Computed values

* Rh<sub>3</sub>Zn<sub>5</sub> in Cmmm, no. 65: DFT (PBEsol) bulk elastic modulus 174 GPa
* TiSi<sub>2</sub>O<sub>6</sub> in P-31m, no. 162: DFT (PBEsol) (remark: without LO-TO splitting) top zone-centre optical mode 805 cm^-1
* ordered Ba<sub>0.5</sub>Sr<sub>0.5</sub> in Pm-3m, no. 221: MACE-MPA-0 (machine-learned potential) volume 58.4 Å^3/atom
* HfAuMg2 in F-43m: vdW-DF3-opt2 N(E) within ~0.2 eV of E<sub>F</sub> 0.461 states/eV per atom, Voigt–Reuss–Hill shear modulus 36.32 GPa, Young's modulus (Voigt–Reuss–Hill average) 96.23 GPa, elastic tensor component C<sub>11</sub> 111.6 GPa, elastic tensor component C<sub>12</sub> 81.38 GPa, elastic tensor component C<sub>44</sub> 64.41 GPa
* Sr4TiSnO8 in C2/m: rigid-ion Morse (force field) (remark: doubtful) bulk elastic modulus 115 GPa
* Sn<sub>8</sub>CSi in I-4, no. 82: hybrid DFT (HSE06) (remark: without LO-TO splitting) top zone-centre optical mode 539 cm^-1
* GeAs in I4mm: DFT (PBEsol) (remark: without LO-TO splitting) top zone-centre optical mode 225 cm^-1 [experiment: GeAs (C2/m): highest zone-centre phonon = 308 cm⁻¹ (single crystal, polarized Raman)]
* Cr<sub>3</sub>N in P6<sub>3</sub>22, no. 182: DFT (r2SCAN) (remark: without LO-TO splitting) top zone-centre optical mode 673 cm^-1